Computed values

At the LDA level, the point defect v_Li⁰ (site 2 of 3) in Li3BiO4 [P2/c] (periodic cell with 32 atoms) shows a computed largest gap near E_F of 1.614 eV and a computed energy of the lowest unoccupied state relative to the highest occupied state of 0.000 eV. At the r²SCAN level, the (110) surface of V8AlGe2 [C2/m] (7.9 Å film) shows a WF of 3.9 eV. At the PBEsol level, the point defect Al_i⁰ in CaAl2S2Se2 [Cccm] (periodic cell with 56 atoms) shows a total spin moment per cell of 1 μ_B and a largest local magnetic moment (spin contribution) of 0.294 μ_B. According to r²SCAN, Sr4BiBr5 (100) [C2/m] (slab thickness = 9.2 Å) has a VBM depth below vacuum of 3.5 eV. According to PET-MAD-S 1.6 (machine-learned potential), Fr3RbCu3Ag [Fmmm] has a G_VRH of 4.98 GPa, a VRH Young's modulus of 13.27 GPa, a maximum zone-centre vibrational frequency of the computational cell of 76.02 1/cm, an energy relative to the composition-weighted average of Fr3RbAg4 and Fr3RbCu4 in their Pmmm forms of -0.994 meV atom⁻¹, a VRH Poisson's ratio of 0.332 and a longitudinal sound speed in the polycrystalline material of 1.930 km/s. At the PBEsol level, PtPd2Au (11-20) [C2/m] (slab thickness = 5.6 Å) shows a surface energy γ of 1.9 J/m². According to PBEsol, MgZn2WN4 (100) [I-42m] (slab thickness = 7.0 Å) has a CBM depth below vacuum of 5.7 eV. According to MS0, the point defect Va_Sr⁰ (6-fold site) in Sr3VSi2O8 [P-3m1] (42 atoms per supercell, pure elements as reference) (remark: doubtful: it includes the strain energy of another functional's geometry) has a formation energy E_f of 3.5 eV. At the HLE17 level, the point defect Ni_Al (site 1 of 2) in SrAl4O7 [C2/c] (1/8 substitution) shows a total spin moment per cell of 2.997 μ_B and a largest local magnetic moment (spin contribution) of 1.841 μ_B. According to PBEsol, Rb2Al2As2O [P-1] (remark: doubtful) has a directional harmonic mean hole mass ⟨1/m_h*⟩⁻¹ of 0.440 mₑ. According to HSE06, Sr3Si2As4 [C2/c] has a computed E_g^dir of 1.562 eV. At the PBEsol level, Sc7SnO12 [C2] (large pair separation) shows an energy change ΔE on forming the pair from isolated defects of -0.959 eV. At the HSE06 level, the point defect In_Ru⁰ in RuIn2 [P4/mmm] (periodic cell with 24 atoms) shows a density of electronic states g(E) within roughly 0.4 eV on either side of the Fermi level of 0.326 states/eV per atom. At the r²SCAN level, LuAuSi [P-6m2] shows an average volume per atom of 19 Å³/atom. When it is measured, the volume is 18.79 Å³/atom (diffraction). According to HISS, a 2D form of GaTe [R-3m] (1L) has a computed band gap E_g of 2.4 eV. In experiments on GaTe (C2/m), the band gap is 1.67 eV (nanostructure, 4 layers, room-temperature photoluminescence peak). According to PBEsol, HfZrMn2Rh2Ge2 [P-4m2] has an energy relative to the composition-weighted average of ZrMnRhGe and HfMnRhGe in their F-43m forms of -0.484 meV atom⁻¹. According to BEEF-vdW, a (100) surface slab of V6Mo (film thickness ~9 Å, {332}-oriented with respect to the parent cubic axes, Ti in place of the outermost V) has a WF of 3.6 eV. According to r²SCAN, the point defect B_i⁰ in Ta2NbMoCo8 [P3m1] (periodic cell with 36 atoms) has a displacement d_max of the most displaced host atom of 0.538 Å. According to r2SCAN+rVV10, Na2CoSnO4 [P2/m] has a largest local magnetic moment (spin contribution) of 2.631 μ_B. At the HSE06 level, the (11-20) surface of MgLaCuP2 [P3m1] (8.2 Å film) shows a surface energy γ of 0.9 J/m². According to HSE06, Sc3NiAl3Si2 [P-62m] (remark: doubtful: it includes the strain energy of another functional's geometry) has a ΔE_f of -0.8 eV per atom. According to r2SCAN+D3(BJ), the point defect Sn_Sb (site 2 of 3) in SbS [P-3m1] (1/24 substitution) (remark: doubtful: it includes the strain energy of another functional's geometry) has a ΔE_sub of -0.5 eV. According to HSE06+D3, a 2D form of Ga2S3 [Cmc21] (2 monolayers) has a computed band gap E_g of 2.9 eV. In experiments on bulk Ga2S3 (monoclinic, Cc), the band gap is 3.05 eV (single crystal, 300 K, thermoreflectance). At the PBEsol level, the point defect v_Sr⁰ in SrIn5 [F-43m] (periodic cell with 24 atoms) (remark: doubtful) shows a density of electronic states g(E) within roughly 0.4 eV on either side of the Fermi level of 0.525 states/eV per atom. At the HSE06 level, SrHN (100) [I4mm] (slab thickness = 9.4 Å) shows a VBM depth below vacuum of 2.4 eV. According to PET-OMat-S (machine-learned potential), Ru4NiAl3Ge2 [C2/m] has an average volume per atom of 13 Å³/atom. At the r²SCAN level, the point defect S_i⁰ in ordered PbS0.125Se0.875 [Pmmm] (periodic cell with 32 atoms) shows a displacement d_max of the most displaced host atom of 0.976 Å. At the PET-OMat-S (machine-learned potential) level, SrAl2Te4 (100) [P4/nbm] (slab thickness = 12.3 Å) shows a surface energy γ of 0.1 J/m². At the r²SCAN level, AgCu9 [C2/m] shows a ΔE_f of 0.0 eV per atom. At the GAM level, the point defect C_N (site 1 of 3) in HfTi5N5 [P-1] (1/15 substitution) shows a density of electronic states g(E) within roughly 0.4 eV on either side of the Fermi level of 0.476 states/eV per atom. According to r²SCAN, LaAg [Pnma] has an average volume per atom of 29 Å³/atom. In experiments on LaAg (Pm-3m), the volume is 26.58 Å³/atom (diffraction). According to r²SCAN, the point defect Mn_Mg⁰ in a sheet of Mg2MnCl6 (periodic cell with 27 atoms) has a total spin moment per cell of 20 μ_B and a largest local magnetic moment (spin contribution) of 4.571 μ_B.